WNbS$_3$Se, 2D slab / DFT (PBE) / lattice parameter a: 3.306 angstrom / lattice constant b: 5.737 angstrom / average nearest-neighbor distance ⟨d$_{NN}$⟩: 2.453 angstrom / thickness t measured between outermost atomic centres: 3.279 angstrom / shortest bond length from Nb to its first coordination sphere: 2.450 angstrom / maximum first-shell bond length around niobium: 2.594 angstrom
Co$_4$GeSi$_3$ in R3, at 7.5 GPa / PBE+rVV10L / atomic volume: 10.8 Å^3/atom
KInTe2 in I4/mcm / DFT-LDA / atomic volume: 31.7 Å^3/atom [experiment: volume = 33.53 Å³/atom (diffraction)]
ScAlN$_2$ in R3m, -0.75% biaxial strain in the (10-10) plane / DFT (PBEsol) / atomic volume: 12.2 Å^3/atom
SiGe$_3$N$_4$O$_2$ in P1, +0.8% uniaxial strain along [010] / PBE+D3(BJ) / effective mass of electrons: 0.38 m_e
GeBiSbS$_4$, 2D slab / HSE06@PBE (remark: doubtful) / electron affinity: 4.79 eV
cubic NaWO$_3$ / DFT (PBEsol) / atomic volume: 11.6 Å^3/atom [experiment: volume = 11.41 Å³/atom (diffraction)]
LiMn$_4$Ni$_3$O$_{12}$ in R$\bar{3}$ / r2SCAN meta-GGA / maximum site-projected spin moment: 3.040 Bohr magnetons